First-principles data

Experimentally, Ca4Al6WO16 (I-43m) has a = 9.29 Å (diffraction).
Task: estimate the revPBE+D3 result for Ca4Al6WO16 in I-43m (remark: D3 may have made this false).
Answer: length of lattice vector a 9.389 Å

Measurements on In2BP3O12 (P63/m) find a = 8.17, c = 7.737 Å (293 K, diffraction).
Task: estimate the r2SCANh result for In2BP3O12 in P63/m.
Answer: length of lattice vector a 8.196 Å and unit-cell edge length c 7.782 Å

Experimentally, OsAs2 (Pnnm) has a = 5.412, b = 6.19, c = 3.013 Å (diffraction, on the paper's own axes).
Q: What does r2SCAN+D3 give for marcasite-type OsAs2?
A: The length of lattice vector a is 5.402 Å, the unit-cell parameter b is 6.185 Å and the unit-cell edge length c is 3.022 Å.

In experiments on CsDyZnTe3 (Cmcm), a = 4.384, b = 16.709, c = 11.619 Å (153 K, diffraction, on the paper's own axes).
Task: estimate the optB86b-vdW result for CsDyZnTe3 in Cmcm.
Answer: length of lattice vector a 4.374 Å, unit-cell parameter b 16.689 Å and unit-cell edge length c 11.582 Å

In experiments on CsPbI3 (Pnma), a = 10.455, b = 4.801, c = 17.773 Å (powder X-ray diffraction, on the paper's own axes).
Q: What does r2SCAN+D4 give for δ-caesium lead iodide in Pnma?
A: The length of lattice vector a is 10.564 Å, the unit-cell parameter b is 4.820 Å and the unit-cell edge length c is 17.894 Å.

Experiment gives YB2 (P6/mmm) a = 3.3 Å (AlB2 type).
Task: estimate the PBE0 result for AlB2-type yttrium diboride.
Answer: length of lattice vector a 3.288 Å and unit-cell edge length c 3.846 Å

Measurements on B6P (R-3m) find a = 5.984, c = 11.85 Å (boron carbide type, 300 K, X-ray diffraction).
Q: What does AM05 give for boron subphosphide in R-3m?
A: The length of lattice vector a is 5.968 Å and the unit-cell edge length c is 11.792 Å.

Measurements on CsBi3Se5 (Pnma) find a = 22.74, b = 4.171, c = 12.472 Å (293 K, diffraction, on the paper's own axes).
Q: What does GGA-PBE give for CsBi3Se5 in Pnma?
A: The length of lattice vector a is 23.229 Å, the unit-cell parameter b is 4.225 Å and the unit-cell edge length c is 12.575 Å.

In the lab, AlH3 (R-3c) shows a = 4.449, c = 11.804 Å (powder).
Task: estimate the BEEF-vdW result for alpha-aluminium hydride.
Answer: length of lattice vector a 4.578 Å and unit-cell edge length c 11.846 Å

When GeS (Pnma) is measured, a = 10.47, b = 3.641, c = 4.297 Å (diffraction, on the paper's own axes).
Q: What does rev-vdW-DF2 give for orthorhombic GeS in Pnma?
A: The length of lattice vector a is 10.566 Å, the unit-cell parameter b is 3.680 Å and the unit-cell edge length c is 4.305 Å.

In experiments on NiSO4·H2O (C2/c), a = 6.829, b = 7.605, c = 7.463 Å (monoclinic kieserite type (alpha), single crystal, 293 K, C2/c setting, single-crystal XRD, on the paper's own axes).
Task: estimate the r2SCAN0 result for NiSO4·H2O in C2/c.
Answer: length of lattice vector a 6.744 Å, unit-cell parameter b 7.647 Å, unit-cell edge length c 7.379 Å and crystallographic angle β 116.74 deg

In the lab, LaRu4P12 (Im-3) shows a = 8.06 Å (filled skutterudite, high-pressure synthesis).
Q: What does HSEsol give for skutterudite LaRu4P12?
A: The length of lattice vector a is 7.988 Å.

Experiment gives FeS2 (Pa-3) a = 5.418 Å (pyrite).
Q: What does r2SCAN-L give for pyrite FeS2 in Pa-3?
A: The length of lattice vector a is 5.430 Å.

Experiment gives La2O3 (P-3m1) a = 3.94, c = 6.13 Å (hexagonal).
Task: estimate the HSE06 hybrid DFT result for hexagonal La2O3 in P-3m1.
Answer: length of lattice vector a 3.920 Å and unit-cell edge length c 6.138 Å

Experiment gives CsTmZnTe3 (Cmcm) a = 4.347, b = 16.712, c = 11.516 Å (153 K, diffraction, on the paper's own axes).
Q: What does HSE06+D3 give for CsTmZnTe3 in Cmcm?
A: The length of lattice vector a is 4.287 Å, the unit-cell parameter b is 16.343 Å and the unit-cell edge length c is 11.349 Å.

Experimentally, LaB6 (Pm-3m) has a = 4.15 Å (D2_1 (CaB6 type)).
Q: What does GGA-PBE give for lanthanum hexaboride in Pm-3m?
A: The length of lattice vector a is 4.155 Å.

Measurements on MgTe2O5 (Pbcn) find a = 7.239, b = 10.658, c = 5.988 Å (295 K, diffraction, on the paper's own axes).
Task: estimate the PBE0 result for MgTe2O5 in Pbcn.
Answer: length of lattice vector a 7.304 Å, unit-cell parameter b 10.729 Å and unit-cell edge length c 5.973 Å

In the lab, Zn3P2S8 (P-4n2) shows a = 7.823, c = 9.053 Å (diffraction).
Q: What does HSE06+D3 give for Zn3P2S8 in P-4n2?
A: The length of lattice vector a is 7.690 Å and the unit-cell edge length c is 9.030 Å.

Q: What does optB88-vdW give for CsBa2SnS4Cl in P21/c?
A: The length of lattice vector a is 10.016 Å, the unit-cell parameter b is 8.876 Å, the unit-cell edge length c is 12.566 Å and the crystallographic angle β is 90.81 deg.

Experimentally, Rb2CuCl4 (Cmce) has a = 15.54 Å (295 K, neutron powder diffraction, on the paper's own axes).
Task: estimate the r2SCAN+D4 result for rubidium tetrachlorocuprate(II) in Cmce.
Answer: length of lattice vector a 15.625 Å, unit-cell parameter b 7.093 Å and unit-cell edge length c 7.093 Å

In experiments on MnNiSb (F-43m), a = 5.945 Å (295 K, powder X-ray diffraction).
Task: estimate the GGA-PBE result for half-Heusler MnNiSb.
Answer: length of lattice vector a 5.909 Å

Experimentally, CuGaO2 (R-3m) has a = 3.028, c = 17.112 Å (diffraction).
Task: estimate the HSEsol result for delafossite CuGaO2 in R-3m.
Answer: length of lattice vector a 2.950 Å and unit-cell edge length c 16.987 Å

Experimentally, BeTe (F-43m) has a = 5.6 Å (zincblende).
Task: estimate the PBE0 result for beryllium telluride in F-43m.
Answer: length of lattice vector a 5.634 Å

In experiments on Ca2CuO3 (Immm), a = 3.259, b = 3.779, c = 12.239 Å (diffraction, on the paper's own axes).
Task: estimate the RPBE result for dicalcium cuprate in Immm.
Answer: length of lattice vector a 3.343 Å, unit-cell parameter b 3.874 Å and unit-cell edge length c 12.313 Å

Experimentally, KTaO3 (Pm-3m) has a = 3.989 Å (cubic perovskite).
Task: estimate the rVV10 result for KTaO3 in Pm-3m.
Answer: length of lattice vector a 4.036 Å

Experimentally, MnV2O4 (Fd-3m) has a = 8.522 Å (cubic spinel, 298 K).
Q: What does r2SCAN0 give for MnV2O4 in Fd-3m?
A: The length of lattice vector a is 8.496 Å.

When CoP2 (P21/c) is measured, a = 5.55, b = 5.54, c = 5.61 Å (powder, on the paper's own axes).
Q: What does DFT-LDA give for cobalt diphosphide in P21/c?
A: The length of lattice vector a is 5.440 Å, the unit-cell parameter b is 5.447 Å, the unit-cell edge length c is 5.519 Å and the crystallographic angle β is 114.51 deg.

In experiments on ZnSb2O6 (P42/mnm), a = 4.66, c = 9.24 Å (tetragonal).
Q: What does optB86b-vdW give for trirutile zinc antimonate?
A: The length of lattice vector a is 4.714 Å and the unit-cell edge length c is 9.394 Å.

Experimentally, ZnGeN2 (Pna21) has a = 5.467, b = 6.446, c = 5.191 Å (powder XRD, on the paper's own axes).
Q: What does r2SCAN+rVV10 give for orthorhombic ZnGeN2 in Pna21?
A: The length of lattice vector a is 5.433 Å, the unit-cell parameter b is 6.410 Å and the unit-cell edge length c is 5.176 Å.

When BaRuO3 (R-3m) is measured, a = 5.747, c = 21.602 Å (9R).
Q: What does SCAN give for 9R-BaRuO3 in R-3m?
A: The length of lattice vector a is 5.764 Å and the unit-cell edge length c is 21.505 Å.

Measurements on LaInO3 (Pnma) find a = 5.933, b = 8.22, c = 5.712 Å (powder XRD, on the paper's own axes).
Task: estimate the HSE06+D3 result for orthorhombic lanthanum indium oxide.
Answer: length of lattice vector a 5.898 Å, unit-cell parameter b 8.155 Å and unit-cell edge length c 5.672 Å

Measurements on YGa2 (P6/mmm) find a = 4.211, c = 4.112 Å (diffraction).
Q: What does GGA-PBEsol give for YGa2 in P6/mmm?
A: The length of lattice vector a is 4.169 Å and the unit-cell edge length c is 4.027 Å.